PBE0 predicts that YAl2 (Fd-3m) has an E_f of -0.61 eV atom⁻¹. Experimentally, it has a formation enthalpy of -160 kJ/mol (give or take 0.026, at 298 K, by high-temperature Calvet calorimetry). PET-OMATPES (a learned potential that was trained on r²SCAN), at its own relaxed structure and not DFT's gives B2 HfRh an E_f of -0.90 eV atom⁻¹. Experiment gives it a formation enthalpy of -191.6 kJ/mol (experimental value quoted from Topor and Kleppa). r²SCAN+rVV10, corrected for spin-orbit coupling predicts that cubic potassium tantalate has an E_f of -2.98 eV atom⁻¹. In experiments on KTaO3 (Pm-3m), the formation enthalpy is -1408 kJ/mol (perovskite, powder, calorimetry). revPBE+D3 predicts that CaZn2N2 (P-3m1, trigonal) has an E_f of -0.45 eV atom⁻¹. MACE-MPA-0 (a learned potential that was trained on PBE), at its own relaxed structure and not DFT's predicts that HoPt3 (Pm-3m, cubic) has an E_f of -1.05 eV atom⁻¹. r2SCAN meta-GGA gives WB4 (P63/mmc) an E_f of -0.24 eV atom⁻¹. revTPSS predicts that A15 Ti3Ir (Pm-3n) has an E_f of -0.55 eV atom⁻¹. r²SCAN, corrected for spin-orbit coupling predicts that cesium silver antimony chloride double perovskite (Fm-3m, cubic) has an E_f of -1.52 eV atom⁻¹. BEEF-vdW, with its ensemble's spread gives La5Si3 (I4/mcm, tetragonal) an E_f of -0.59 eV atom⁻¹. HSE06, corrected for spin-orbit coupling predicts that Re2C (P63/mmc) has an E_f of -0.10 eV atom⁻¹. revTPSS gives β-NbPt3 an E_f of -0.68 eV atom⁻¹. r2SCAN meta-GGA gives titanite-type CaSi2O5 an E_f of -3.12 eV atom⁻¹. In experiments on CaSi2O5 (P-1), the formation enthalpy is -2483 kJ/mol (by high-temperature oxide melt calorimetry). r²SCAN+D3 gives Al2Mo3O12 (P21/c) (remark: D3 may have made this false) an E_f of -2.46 eV atom⁻¹. rVV10 predicts that CsSbSe2 (P21/c) has an E_f of -0.73 eV atom⁻¹. rev-vdW-DF2 predicts that Na2ZnSn2S6 (Fdd2) has an E_f of -0.74 eV atom⁻¹. SCAN gives Cu2Sb-type dimanganese antimonide an E_f of -0.10 eV atom⁻¹. When it is measured, the formation enthalpy is -7.8 kcal/mol (298 K). HSEsol gives kesterite copper zinc germanium selenide an E_f of -0.50 eV atom⁻¹. DFT (PBEsol) gives ilmenite FeTiO3 (R-3) an E_f of -2.26 eV atom⁻¹. Experimentally, it has a formation enthalpy of -1246.4 kJ/mol (298 K). HSE06 hybrid DFT predicts that C14 YOs2 has an E_f of -0.28 eV atom⁻¹. Experiment gives it a formation enthalpy of -74.4 kJ/mol (powder, direct synthesis calorimetry at 1473 K). r²SCAN+rVV10 predicts that α-sodium antimony disulfide has an E_f of -0.81 eV atom⁻¹. r²SCAN+D4 gives Ce7Ni3 (P6_3mc, hexagonal) an E_f of -0.12 eV atom⁻¹. LAK predicts that EuAuSb (P6_3/mmc, hexagonal) has an E_f of -0.89 eV atom⁻¹. PBE+D3 predicts that InNbO4 (P2/c) has an E_f of -2.26 eV atom⁻¹. vdW-DF-cx predicts that L21 Ru2MnSi has an E_f of -0.46 eV atom⁻¹.